## enargite-type copper selenophosphate
HISS+SOC results
computed widest gap near the Fermi level: 1.854 eV
computed gap between filled and empty levels: 1.854 eV
lab value: optical gap 1.4 eV (at room temperature, by diffuse reflectance, on a powder)

## tritin tetraoxide (P2₁/c), Zr dopant on a Sn site (6-fold site), 8.33% Zr-doped
LDA results
computed widest gap near the Fermi level: 1.884 eV
computed gap between filled and empty levels: 1.884 eV
lab value: Sn3O4 (P21/c): band gap 2.61 eV (nanostructure, diffuse reflectance)

## TaMoN (P4/nmm), As substituting for N, 12.5% As
HSE06 results
density of states within about 0.4 eV of the Fermi level: 0.198 states/eV per atom

## Sc3MoN4 (P2/c)
r2SCAN results
lattice constant a: 5.451 Å
lattice constant b: 6.273 Å
lattice constant c: 5.358 Å

## Al₂SiS (I-42d)
r2SCAN results
computed widest gap near the Fermi level: 1.422 eV
computed gap between filled and empty levels: 1.422 eV

## Fe₃Co₂Pt₄(001) surface (C2/m), thickness t = 15.0 Å
BEEF-vdW results
magnetic moment: 1.56 μB/atom

## Cd₉Al₂Zn₁₃O₂₄ (P3), pair in the far arrangement
r2SCAN results
remark: doubtful: the moment doesn't fit the electron count, so bands are partly filled on this k-mesh
computed gap between filled and empty levels: 0.000 eV

## C (P6/mmm), neutral C vacancy, 72-atom cell, from the pure elements
SCC-DFTB+LJ (tight binding) results
remark: doubtful: it includes the strain energy of another functional's geometry
formation energy: 8.27 eV
lab value: C (graphite, P63/mmc): vacancy formation energy 7 eV

## MgCd₇Ga (Fmm2)
HISS results
density of states within about 0.4 eV of the Fermi level: 0.297 states/eV per atom
energy of mixing from MgCd8 and MgGa8 in the I4/mmm structure: 13.25 meV/atom

## MnCoGa2 (P4/mmm)
PBEsol results
density of states within about 0.4 eV of the Fermi level: 0.538 states/eV per atom
spin polarisation near the Fermi level: -17.00 %
largest spin moment on one atom: 2.391 μB

## SnGe₃Si₃ (Cm)
HSE06 results
computed widest gap near the Fermi level: 0.344 eV
computed gap between filled and empty levels: 0.344 eV

## Nb₃CrAl₂C₂ (P3m1), Sn dopant on an Al site (15-fold site), 1 out of 8
HSE06 results
density of states within about 0.4 eV of the Fermi level: 0.323 states/eV per atom

## strontium dithionate (R3), two-dimensional crystal, number of layers: 2
r²SCAN+D3(BJ) results
computed smallest direct gap: 6.283 eV

## barium nickel trioxide(11-20) surface (P6₃mc), thickness t = 11.2 Å
r2SCAN results
electron affinity: 3.92 eV

## Cs₅CuO₂Te (P4/mmm), Hg dopant on a Cu site, 1 out of 4
HSE06 results
remark: doubtful: it includes the strain energy of another functional's geometry
substitution energy: 1.56 eV

## YScAg₄ (P4/mmm)
PBEsol results
formation energy: -0.33 eV/atom